AuSn2 (space group R-3m); PBEsol; volume 25 Å³/atom [experiment: AuSn2 (Pbca): volume = 23.88 Å³/atom (diffraction)]
ZrTi3N2 (zirconium titanium nitride) (space group Imma, no. 74), under 8 GPa pressure; optB86b-vdW; calculated band gap 0.0 eV
Ca3MgO4 (calcium magnesium oxide) (space group Cmmm, no. 65), ε_[001] = -0.8%, uniaxial; PBEsol; volume 13 Å³/atom
TaNiCo4 (space group F-43m); r2SCAN; density 11.05 g/cm³; mean distance to the nearest neighbour 2.462 Å; lattice constant a 6.587 Å; mean distance from Co to its 6 nearest neighbours 2.329 Å
GaBP2 (space group P-4m2, no. 115); PBEsol; elastic Debye temperature 618.5 K
C54 TiSi2 (space group Fddd), -1% biaxial strain in the (010) plane; MS2; density of states within about 0.2 eV of the Fermi level 0.345 states/eV per atom
Li2TlAsBr6 (space group R-3, no. 148); r2SCAN+rVV10+SOC; formation energy -1.2 eV/atom
Zn5S4Te (space group P3m1, no. 156), ε_[1-100] = -1%, uniaxial; HSE12s; calculated smallest direct gap 1.071 eV; energy relative to the unstrained cell 0.594 meV/atom; uniaxial stress, positive in tension -0.875 GPa
In4AlN5 (indium aluminum nitride) (space group R3m, no. 160); r2SCAN; lattice constant a 3.442 Å; lattice constant c 42.52 Å; density 6.352 g/cm³; mean distance to the nearest neighbour 2.074 Å; shortest distance from N to its first shell of neighbours 1.861 Å; longest distance from N to its first shell of neighbours 2.190 Å
Cu3In4 (space group R-3m); r2SCAN; formation energy 0.0 eV/atom
In2AlP2As (space group P3m1, no. 156); r2SCAN; lowest optical phonon at the zone centre (negative if imaginary) 51.47 cm⁻¹; mean lattice thermal conductivity at 300 K 35.76 W/(m K); lattice thermal conductivity across the c axis at 300 K 38.49 W/(m K); lattice thermal conductivity along the c axis at 300 K 30.31 W/(m K); mean lattice thermal conductivity at 300 K with a single isotope of each element 35.88 W/(m K)
caesium iodate (CsIO3) (space group R3m, no. 160); DD-RSH-CAM; calculated band gap 6.2 eV [experiment: band gap = 4.2 eV (powder)]
CsInF2Cl2 (space group P4/mmm, no. 123); HSE06; volume 26 Å³/atom
V2Se (space group P4/nmm); LDA; density of states within about 0.2 eV of the Fermi level 0.834 states/eV per atom
Cd2SnSiAs4 (space group I-42m, no. 121); MACE-MPA-0 (machine-learned potential); lowest optical phonon at the zone centre (negative if imaginary) 43.67 cm⁻¹
Ga3AlP2Sb2 (space group R3m, no. 160), ε_[11-20] = +1.2%, uniaxial; r2SCAN; lattice constant a 4.109 Å; lattice constant c 40.23 Å; density 4.550 g/cm³; mean distance to the nearest neighbour 2.460 Å; shortest distance from Ga to its first shell of neighbours 2.368 Å; longest distance from Ga to its first shell of neighbours 2.655 Å
RbK5P2 (space group P3m1), -1.5% biaxial strain in the (0001) plane; HSE06; lattice constant a 5.630 Å; lattice constant c 10.28 Å; density 2.018 g/cm³; mean distance to the nearest neighbour 3.327 Å; shortest distance from K to its first shell of neighbours 3.250 Å; longest distance from K to its first shell of neighbours 3.708 Å
CaNiSiGe2 (space group I4mm), on the lattice of CaPtSiGe2; r2SCAN; resistivity at 300 K 26 μΩ cm
BaMnGa2Ge (space group P4/mmm); PBEsol; volume 20 Å³/atom
Li2CaMgBrCl5 (space group P1); r2SCAN; volume 22 Å³/atom
Cs2HfCl4Br2 (space group I4/mmm, no. 139); PBEsol; volume 32 Å³/atom
alpha-anhydrous cadmium sulfate; rMGGAC; calculated smallest direct gap 4.765 eV
SnSiS4 (space group I-4, no. 82); r2SCAN; calculated smallest direct gap 2.734 eV
ScRh2NiB (scandium rhodium nickel boride) (space group P4/mmm, no. 123), biaxially strained by -3% in the (110) plane; TM; density of states within about 0.2 eV of the Fermi level 0.062 states/eV per atom; mean in-plane stress, positive in tension -11.35 GPa